{"formula": "Pt3Ga", "sg": "P63/m", "xc": "r²SCAN", "calculated energy gap [eV]": 0.0}
{"formula": "K4CaU3O12", "sg": "Im-3m", "xc": "HSE", "calculated energy gap [eV]": 4.0}
{"formula": "(C2H2N4)(Cl2)", "sg": "P-1", "xc": "HSE", "calculated energy gap [eV]": 2.9}
{"formula": "lutetium tantalate", "sg": "Pnc2", "xc": "HSE", "calculated energy gap [eV]": 5.4}
{"formula": "CsAgCl2", "sg": "P4/nmm", "measured": "CsAgCl2 (Cmcm): optical gap 4.17 eV (powder, UV-vis spectrum)", "xc": "HSE", "calculated energy gap [eV]": 3.6}
{"formula": "zirconium trisulfide", "sg": "P21/m", "measured": "optical gap 2.2 eV (ZrSe3 type, optical absorption)", "xc": "HSEsol", "calculated energy gap [eV]": 1.9}
{"formula": "Sr2NbMoO6", "sg": "I4/m", "xc": "HSE", "calculated energy gap [eV]": 1.2}
{"formula": "Np4As2Te", "sg": "I-42d", "xc": "GGA-PBE", "calculated energy gap [eV]": 0.0}
{"formula": "CsCu2F7", "sg": "Pmc21", "xc": "r²SCAN", "calculated energy gap [eV]": 1.6}
{"formula": "ZnAl2S4", "sg": "Fd-3m", "measured": "band gap 3.42 eV (spinel)", "xc": "DD-r2SCANH with spin-orbit coupling", "calculated energy gap [eV]": 3.9}
{"formula": "silver iodate", "sg": "Pna21", "measured": "AgIO3 (Pca21): band gap 3.4 eV (approximate value)", "xc": "GGA-PBEsol", "calculated energy gap [eV]": 1.8}
{"formula": "LiAsF6", "sg": "R-3", "xc": "r2SCAN0", "calculated energy gap [eV]": 10.2}
{"formula": "CsAg2AuTe2", "sg": "P1", "case": "start: r²SCAN", "xc": "GW (G0W0 from r2SCAN)", "calculated energy gap [eV]": 1.6}
{"formula": "CaGeF6", "sg": "Imma", "xc": "HSE", "calculated energy gap [eV]": 6.9}
{"formula": "K2MnTiCl6", "sg": "Pmc21", "xc": "r2SCAN+U+rVV10", "calculated energy gap [eV]": 2.2}
{"formula": "lithium iron(III) pyrophosphate", "sg": "P21", "measured": "optical gap 2.58 eV (single crystal, absorption edge in optical transmission)", "xc": "r2SCAN+U", "calculated energy gap [eV]": 3.0}
{"formula": "Ba2MgCl6", "sg": "Fm-3m", "xc": "HSE", "calculated energy gap [eV]": 5.5}
{"formula": "SnNH", "sg": "P213", "case": "start: HSE06", "xc": "GW (G0W0 from HSE06)", "calculated energy gap [eV]": 2.7}
{"formula": "Li2HfTeO6", "sg": "R3", "measured": "band gap 3.98 eV (powder)", "xc": "r2SCANh", "calculated energy gap [eV]": 5.0}
{"formula": "magnesium indium sulfide", "sg": "I-4", "xc": "r²SCAN", "calculated energy gap [eV]": 2.5}
{"formula": "Sr2LaN2Cl", "sg": "P-3m1", "xc": "HSE", "calculated energy gap [eV]": 2.0}
{"formula": "rubidium calcium chloride", "sg": "P4/mmm", "xc": "r2SCAN+rVV10", "calculated energy gap [eV]": 4.2}
{"formula": "P4S14", "sg": "P1", "xc": "r2SCAN+D4", "calculated energy gap [eV]": 1.7}
{"formula": "Ag2CdS2", "sg": "I-42d", "xc": "HSE", "calculated energy gap [eV]": 2.0}
{"formula": "vacancy-ordered double perovskite cesium platinum iodide", "measured": "band gap 1.3 eV (powder, experimental gap)", "xc": "HSE", "calculated energy gap [eV]": 1.1}
{"formula": "Sc2Sn3I8Br4", "sg": "P2", "xc": "HSE", "calculated energy gap [eV]": 2.7}
{"formula": "Mg2HgF6", "sg": "P-31m", "xc": "HSE", "calculated energy gap [eV]": 5.0}
{"formula": "NaLi2As", "sg": "P63/mmc", "xc": "HSE", "calculated energy gap [eV]": 1.5}
{"formula": "CuMgAlCl6", "sg": "P1", "xc": "HSE", "calculated energy gap [eV]": 4.3}
{"formula": "LiTaTeO6", "sg": "R3", "xc": "r²SCAN", "calculated energy gap [eV]": 3.2}
{"formula": "CsAl(CN2)2", "sg": "I4/mcm", "xc": "HSE", "calculated energy gap [eV]": 4.8}
{"formula": "Cs5Pb2F9", "sg": "R32", "xc": "HSE", "calculated energy gap [eV]": 4.9}